- argutite (GeO2), Se at the O position (Se_{O}), 1 in 32: DFT-HSE06 theoretical widest band gap in the vicinity of the Fermi level 2.283 eV, theoretical E_LUMO − E_HOMO 2.283 eV [experimental value: undoped GeO2 (rutile, P42/mnm): band gap 4.68 eV (10 K, optical absorption)]